At the GGA-PBEsol level, gamma-CuTi-type TiAg shows a density of 7.800 g/cm³, a mean distance to the nearest neighbour of 2.819 Å, a lattice constant a of 2.872 Å, a lattice constant c of 8.039 Å and a mean distance from the Ag site to its 12 nearest neighbours of 2.881 Å. In the lab, it shows a = 4.11 Å (tP4).
According to r²SCAN, SrCu2Ge2 (space group I4/mmm) has a density of 6.485 g/cm³, a mean distance to the nearest neighbour of 2.629 Å, a lattice constant a of 4.251 Å, a lattice constant c of 10.20 Å and a mean distance from the Ge site to its 4 nearest neighbours of 2.467 Å. Experiment gives SrCu2Ge2 (I4/mmm) a = 4.28, c = 10.31 Å.
At the GGA-PBEsol level, NiCuRu (space group P3m1) shows a density of 10.39 g/cm³, a mean distance to the nearest neighbour of 2.502 Å, a lattice constant a of 2.578 Å, a lattice constant c of 6.203 Å and a mean distance from the Ru site to its 12 nearest neighbours of 2.574 Å.
At the GGA-PBEsol level, Ga3AlSb4 (space group P-4m2) shows a density of 5.222 g/cm³, a mean distance to the nearest neighbour of 2.651 Å, a lattice constant a of 4.339 Å, a lattice constant c of 12.21 Å and a mean distance from the Sb site to its 4 nearest neighbours of 2.653 Å.
According to GGA-PBEsol, ScAl2Rh (space group P4/mmm) has a density of 5.304 g/cm³, a mean distance to the nearest neighbour of 2.751 Å, a mean distance from Rh to its 12 nearest neighbours of 2.819 Å and a mean distance from Al to its 12 nearest neighbours of 2.819 Å.
At the GGA-PBEsol level, K2CuBr4 (space group P4/mmm, #123) shows a density of 3.348 g/cm³, a mean distance to the nearest neighbour of 2.680 Å, a lattice constant c of 4.288 Å and a mean distance from the Cu site to its 4 nearest neighbours of 2.408 Å.
According to GGA-PBEsol, TiGeO4 (space group Cmmm, #65) has a density of 5.165 g/cm³, a mean distance to the nearest neighbour of 1.910 Å, a lattice constant a of 6.394 Å, a lattice constant b of 6.420 Å, a lattice constant c of 2.890 Å and a mean distance from the Ti site to its 6 nearest neighbours of 1.945 Å.
According to GGA-PBEsol, Ba2ZnWO6 (space group Fm-3m) has a density of 7.776 g/cm³, a mean distance to the nearest neighbour of 2.135 Å, a lattice constant a of 8.090 Å and a mean distance from the Zn site to its 6 nearest neighbours of 2.115 Å. As measured, Ba2ZnWO6 (Fm-3m) has a = 8.122 Å (experimental value quoted from Iwakura et al.).
At the GGA-PBEsol level, Ti2CIn (space group P63/mmc, #194) shows a density of 6.298 g/cm³, a mean distance to the nearest neighbour of 2.330 Å, a lattice constant a of 3.108 Å, a lattice constant c of 14.03 Å and a mean distance from the In site to its 12 nearest neighbours of 3.054 Å. Experimentally, Ti2CIn (P63/mmc) has a density of 6.2 g/cm³ (theoretical density from lattice parameters) and a = 3.13, c = 14.06 Å (MAX phase).
At the GGA-PBEsol level, CsRb3Br4 (space group Pm-3m) shows a density of 3.513 g/cm³, a mean distance to the nearest neighbour of 3.473 Å, a lattice constant a of 6.946 Å, a mean distance from Rb to its 6 nearest neighbours of 3.473 Å and a mean distance from Cs to its 6 nearest neighbours of 3.473 Å.
According to r²SCAN, Mo2NbCN2 (space group I4mm, #107) has a density of 8.326 g/cm³, a mean distance to the nearest neighbour of 2.087 Å, a lattice constant a of 3.025 Å, a lattice constant c of 14.16 Å and a mean distance from the Mo site to its 6 nearest neighbours of 2.274 Å.
At the GGA-PBEsol level, NbIr2Al (space group P4/mmm, #123) shows a density of 14.47 g/cm³, a mean distance to the nearest neighbour of 2.634 Å, a lattice constant a of 2.878 Å, a lattice constant c of 6.989 Å and a mean distance from the Ir site to its 14 nearest neighbours of 2.856 Å.
At the GGA-PBEsol level, calcite-type AlBO3 shows a density of 3.587 g/cm³, a mean distance to the nearest neighbour of 1.492 Å, a lattice constant a of 4.477 Å, a lattice constant c of 13.72 Å and a mean distance from the Al site to its 6 nearest neighbours of 1.926 Å. In experiments on it, a = 4.464, c = 13.745 Å (diffraction).